cubic nickel oxide (NiO) (space group Fm-3m, no. 225) | RPBE (remark: not the ground state) | density of states within about 0.2 eV of the Fermi energy 0.352 states/eV per atom | mean carrier speed at the Fermi energy 2.405 10⁵ m/s | spin polarisation in the vicinity of the Fermi level 14.78 % | maximum local spin moment 1.564 Bohr magnetons [experiment: ordered moment = 1.77 μB (rocksalt (cubic), antiferromagnetic, for Ni)]
molybdenum rhenium sulfide (MoReS4), 2D slab, +1% uniaxial strain in its plane, at right angles to a shortest lattice vector | WC | density of states within about 0.2 eV of the Fermi energy 0.554 states/eV per atom
tetragonal Co-Al compound CoAl3 (space group P4/mmm, no. 123) | DFT-PBE | density of states within about 0.2 eV of the Fermi energy 0.464 states/eV per atom | mean carrier speed at the Fermi energy 5.740 10⁵ m/s | Hill shear modulus 30.37 GPa | Young's modulus (Voigt–Reuss–Hill average) 83.09 GPa | second-order elastic constant C11 224.2 GPa | second-order elastic constant C12 56.63 GPa
rhombohedral ordered RuGe0.2Si0.8 (space group R-3m, no. 166), +1.2% shear strain between [1-100] and [11-20] | DFT (r2SCAN) | density of states within about 0.2 eV of the Fermi energy 0.139 states/eV per atom | energy relative to the unstrained structure 0.610 meV atom⁻¹ | shear stress component 1.318 GPa
orthorhombic vanadium molybdenum ruthenium silicide (V2MoRu3Si3) (space group Amm2, no. 38) | r2SCAN+rVV10 | density of states within about 0.2 eV of the Fermi energy 0.913 states/eV per atom
tetragonal ordered Co2Hf0.5Zr0.5Si2 (space group P4/mmm, no. 123), +1.2% uniaxial strain along [110] | r2SCAN+rVV10 | density of states within about 0.2 eV of the Fermi energy 0.475 states/eV per atom
monoclinic nickel platinum silicide (Ni3PtSi4) (space group Pm, no. 6), +2.4% uniaxial strain along [001], other dimensions held | DFT-PBEsol | density of states within about 0.2 eV of the Fermi energy 0.313 states/eV per atom | energy relative to the unstrained structure 5.769 meV atom⁻¹ | longitudinal stress in uniaxial tension (+) or compression (−) 5.820 GPa
orthorhombic Ti-W-Al compound Ti2WAl5 (space group Pmm2, no. 25), +2% biaxial strain in the (001) plane, other dimensions held | DFT-PBE | density of states within about 0.2 eV of the Fermi energy 0.577 states/eV per atom
rhombohedral Ga2Se2Te (space group R3m, no. 160) | rev-vdW-DF2 | density of states within about 0.2 eV of the Fermi energy 0.299 states/eV per atom
hexagonal SiC (space group P63/mmc, no. 194) | PBE+D3(BJ) | density of states within about 0.2 eV of the Fermi energy 0.110 states/eV per atom | ΔE relative to the WZ phase 710.3 meV atom⁻¹
bcc Ta | DFT-PBEsol | density of states within about 0.2 eV of the Fermi energy 1.310 states/eV per atom | mean carrier speed at the Fermi energy 6.112 10⁵ m/s | Hill shear modulus 72.49 GPa | Young's modulus (Voigt–Reuss–Hill average) 194.9 GPa | second-order elastic constant C11 288.2 GPa | second-order elastic constant C12 169.0 GPa [experiment: shear modulus = 68.61 GPa (cubic, 298 K), Young's modulus = 185.7 GPa (bcc, polycrystal, 298 K), C11 = 262 GPa (single crystal, 298 K), C12 = 157.4 GPa (single crystal, 298 K)]
tetragonal ordered Sn0.25Ge0.75 (space group P-4m2, no. 115) | PBEsol+SOC (remark: doubtful) | density of states within about 0.2 eV of the Fermi energy 0.059 states/eV per atom
tungsten molybdenum rhenium sulfide (WMoReS6), 2D slab, -2.4% uniaxial strain in its plane, at right angles to a shortest lattice vector | DFT-PBEsol | density of states within about 0.2 eV of the Fermi energy 0.698 states/eV per atom | energy relative to the unstrained structure 5.109 meV atom⁻¹ | in-plane uniaxial stress (+ tensile, − compressive) -1.790 N/m
tetragonal cadmium tin telluride (Cd3SnTe4) (space group P4/mmm, no. 123) | revPBE | density of states within about 0.2 eV of the Fermi energy 0.256 states/eV per atom
rhombohedral ordered Sn0.25Ge0.625Si0.125 (space group R3m, no. 160), -1% biaxial strain in the (0001) plane | DFT (LDA) | density of states within about 0.2 eV of the Fermi energy 0.147 states/eV per atom
hexagonal palladium germanide (Pd2Ge) (space group P63/mmc, no. 194), at 12 GPa | DFT (LDA) | density of states within about 0.2 eV of the Fermi energy 0.493 states/eV per atom
monoclinic Nb-W-Mo compound NbW2Mo3 (space group C2/m, no. 12), -1.6% biaxial strain in the (010) plane | DFT-PBEsol | density of states within about 0.2 eV of the Fermi energy 0.465 states/eV per atom | energy relative to the unstrained structure 12.30 meV atom⁻¹ | average in-plane normal stress (+ tensile, − compressive) -7.983 GPa
Hf4Al2CN (space group P-3m1), -2.4% biaxial strain in the (0001) plane, other dimensions held | PW91 | density of states within about 0.2 eV of the Fermi energy 0.344 states/eV per atom
rock-salt NbC | DFT (LDA) | density of states within about 0.2 eV of the Fermi energy 0.365 states/eV per atom | mean carrier speed at the Fermi energy 8.082 10⁵ m/s
HfSnSe2Te2, sheet, -1% biaxial strain in its plane | DFT-PBE | density of states within about 0.2 eV of the Fermi energy 0.243 states/eV per atom | energy relative to the unstrained structure 1.861 meV atom⁻¹ | average in-plane stress σ2D (+ tensile, − compressive) -0.669 N/m
WReO6 (space group P4/mmm) | WC | density of states within about 0.2 eV of the Fermi energy 0.165 states/eV per atom
trigonal VSnS2Se2 (space group P3m1, no. 156), -1.6% biaxial strain in the (0001) plane | DFT (LDA) | density of states within about 0.2 eV of the Fermi energy 0.329 states/eV per atom | spin polarisation in the vicinity of the Fermi level 75.76 % | maximum local spin moment 1.352 Bohr magnetons
CaMgHf2P4 (space group P4/mmm), +4.5% shear strain between [110] and [001] | DFT (LDA) | density of states within about 0.2 eV of the Fermi energy 0.234 states/eV per atom | energy relative to the unstrained structure 5.182 meV atom⁻¹ | shear stress component 2.072 GPa
rhombohedral Ti4C3N (space group R-3m, no. 166), -2.25% biaxial strain in the (0001) plane | DFT-PBEsol | density of states within about 0.2 eV of the Fermi energy 0.229 states/eV per atom
trigonal Au-Cu-In-Bi compound Au2CuInBi (space group P3m1, no. 156) | PW91 | density of states within about 0.2 eV of the Fermi energy 0.371 states/eV per atom
orthorhombic ordered NiGe0.5Si0.5 (space group Pmc21, no. 26), +0.5% biaxial strain in the (010) plane | DFT-PBE | density of states within about 0.2 eV of the Fermi energy 0.271 states/eV per atom | energy relative to the unstrained structure 0.485 meV atom⁻¹ | average in-plane normal stress (+ tensile, − compressive) 1.293 GPa
monoclinic niobium platinum telluride (NbPt2Te6) (space group C2/m, no. 12) | PBE+D3(BJ) | density of states within about 0.2 eV of the Fermi energy 0.732 states/eV per atom
tetragonal MoGeSi (space group I4mm, no. 107), +3% biaxial strain in the (001) plane | r2SCAN+rVV10 (remark: doubtful) | density of states within about 0.2 eV of the Fermi energy 0.084 states/eV per atom
cubic LuCu5, +2% biaxial strain in the (001) plane | DFT-PBEsol | density of states within about 0.2 eV of the Fermi energy 0.525 states/eV per atom | energy relative to the unstrained structure 4.334 meV atom⁻¹ | average in-plane normal stress (+ tensile, − compressive) 2.861 GPa
rhombohedral Sc-Y compound ScY (space group R-3m, no. 166) | WC | density of states within about 0.2 eV of the Fermi energy 1.710 states/eV per atom | mean carrier speed at the Fermi energy 2.614 10⁵ m/s
TiAl3-type VPt3 | optB88-vdW | density of states within about 0.2 eV of the Fermi energy 0.890 states/eV per atom | mean carrier speed at the Fermi energy 3.202 10⁵ m/s | spin polarisation in the vicinity of the Fermi level 31.25 % | maximum local spin moment 0.625 Bohr magnetons [experiment: VPt3 (phase not stated): ordered moment = 1 μB (for V, 1.7 K, atomically ordered)]
rock-salt ScBi (space group Fm-3m) | DFT (r2SCAN) | density of states within about 0.2 eV of the Fermi energy 0.153 states/eV per atom | mean carrier speed at the Fermi energy 6.227 10⁵ m/s